DFT results

- BiSb7 (R3m): DFT (r2SCAN) transverse sound velocity v_t of the polycrystalline aggregate 1.765 km s⁻¹, elastic Debye temperature θ_D 182.4 K
- tetragonal Ga2CuLiSe4 (I-42m, tetragonal), [100] axis strained uniaxially by +1%: hybrid DFT (HSE06) cell volume per atom 23 Å³ per atom
- trigonal Zn2SrP2 (P-3m1, trigonal): PET-MAD-S 1.6 (machine-learned potential) κ_l,avg (300 K) 9.077 W/m·K, phonon thermal conductivity κ_ph in the plane normal to c at 300 K 9.851 W/m·K, κ_L along the c axis at 300 K 7.529 W/m·K, average κ_L at 300 K (isotopically pure) 9.633 W/m·K
- rhombohedral Sn6Si3Ge (R3m, rhombohedral), [11-20] axis strained uniaxially by -0.5%: DFT (PBEsol) cell volume per atom 29 Å³ per atom
- orthorhombic V2TiO4 (Imma, orthorhombic): DFT (PBEsol) cell volume per atom 10 Å³ per atom
- orthorhombic Mo3V5 (Cmmm, orthorhombic): hybrid DFT (HSE06) computed VBM–CBM gap 0.0 eV
- zincblende GaSb (F-43m, cubic), (110) biaxial strain, ε = +1.5%: DFT (r2SCAN) softest optical mode frequency at q = 0 (negative if unstable) 213.6 cm-1, κ_l,avg (300 K) 33.51 W/m·K, average κ_L at 300 K (isotopically pure) 34.32 W/m·K [lab value: unstrained GaSb (zincblende, F-43m): thermal conductivity 0.35 W/(cm K) (300 K)]
- CoMo3 (Immm), +0.5% uniaxial strain along [001]: DFT (PBEsol) softest optical mode frequency at q = 0 (negative if unstable) 124.9 cm-1
- orthorhombic AlGa2InSb4 (Amm2, orthorhombic), (100) biaxial strain, ε = -3%: DFT (PBEsol) softest optical mode frequency at q = 0 (negative if unstable) 28.31 cm-1
- FeAsO4 (I41md): DFT (PBEsol) transverse sound velocity v_t of the polycrystalline aggregate 4.653 km s⁻¹, elastic Debye temperature θ_D 740.4 K
- Lu2IClBr4 (P1), on the lattice of In2IClBr4: HSE06+D3(BJ) (remark: without LO-TO splitting) maximum zone-center phonon frequency (no LO-TO splitting) 252 cm-1
- ZnNi5V4O16 (C2/m): DFT (r2SCAN) net spin moment 0.4 μB/atom
- orthorhombic NbTa2Si6 (C222, orthorhombic): DFT (r2SCAN) bulk resistivity at room temperature 31 μΩ-cm
- Fe7Ga (I4/mmm): PBEsol+SOC computed VBM–CBM gap 0.0 eV
- cubic Ag3AsO4 (P-43n, cubic), under biaxial strain of +3% in the (001) plane, other dimensions fixed: DFT (r2SCAN) (remark: without LO-TO splitting) maximum zone-center phonon frequency (no LO-TO splitting) 751 cm-1
- monoclinic Au2SrBa3O4I2 (Cm, monoclinic): DFT (r2SCAN) (remark: without LO-TO splitting) maximum zone-center phonon frequency (no LO-TO splitting) 586 cm-1
- hexagonal Cu2Ag (P6_3/mmc, hexagonal): DFT (r2SCAN) bulk resistivity at room temperature 3 μΩ-cm
- cubic Ni4PdMn (F-43m, cubic): MACE-MPA-0 (machine-learned potential) longitudinal acoustic velocity (polycrystalline average) 5.450 km s⁻¹, transverse sound velocity v_t of the polycrystalline aggregate 2.856 km s⁻¹, elastic Debye temperature θ_D 408.9 K
- YTiAl4 (F-43m): N12 cell volume per atom 18 Å³ per atom
- cubic ZnCo (Pm-3m, cubic): RPA@PBEsol (remark: doubtful: it includes the strain energy of another functional's geometry) formation energy from the elements 0.0 eV atom⁻¹
- monoclinic SnPb2BeTe4 (P2/m, monoclinic): PET-MAD-S 1.6 (machine-learned potential) formation energy from the elements -0.2 eV atom⁻¹
- Hf3VP4 (P3m1), on the lattice of Hf3TiP4: DFT (PBEsol) (remark: without LO-TO splitting) maximum zone-center phonon frequency (no LO-TO splitting) 394 cm-1
- trigonal AlCdCrF6 (P312, trigonal), lattice parameters set to CrCdInF6 values: DFT (r2SCAN) net spin moment 0.3 μB/atom
- Be2Cd2HgS5 (R3m): TASK harmonic mean of the directional hole effective masses 0.588 m_e
- Zr2As (I4/mmm), -2% uniaxial strain along [001]: hybrid DFT (HSE06) cell volume per atom 19 Å³ per atom
- tetragonal Ag4Rb3KSe4 (I4mm, tetragonal), applied [001]–[110] shear of +3.6%: vdW-DF-C09 computed VBM–CBM gap 0.5 eV
- tetragonal Al4IrSrSi2 (P4/mmm, tetragonal): PET-OMAD-S (machine-learned potential) (remark: without LO-TO splitting) maximum zone-center phonon frequency (no LO-TO splitting) 432 cm-1
- tetragonal Ga4BSb5 (I-4m2, tetragonal): DFT (r2SCAN) density 5.630 g/cm3, avg. NN distance r_NN 2.564 Å, lattice parameter a 4.201 Å, c-axis length 30.03 Å, average nearest-neighbor distance at the 4-coordinate Sb site 2.585 Å
- orthorhombic Ti4NbZr3Ge4 (Amm2, orthorhombic): OFR2 (remark: doubtful: it includes the strain energy of another functional's geometry) alloy formation enthalpy from the I4/mmm parent compounds NbTiGe and ZrTiGe -0.804 meV atom⁻¹
- orthorhombic ZnCd3Te4 (Amm2, orthorhombic), uniaxial ε_[100] = +3%, ε_⊥ = 0: r²SCAN+rVV10+SOC strain energy 5.992 meV atom⁻¹, uniaxial stress (+ tensile, − compressive) 1.907 GPa
- trigonal In3Ga5N8 (P3m1, trigonal): DFT (r2SCAN) softest optical mode frequency at q = 0 (negative if unstable) 43.15 cm-1
- cubic Sn2Rh (Fm-3m, cubic), (001) biaxial strain, ε = -2%: hybrid DFT (HSE06) cell volume per atom 21 Å³ per atom [lab value: unstrained Sn2Rh (I4/mcm): volume 19.25 Å³/atom (diffraction)]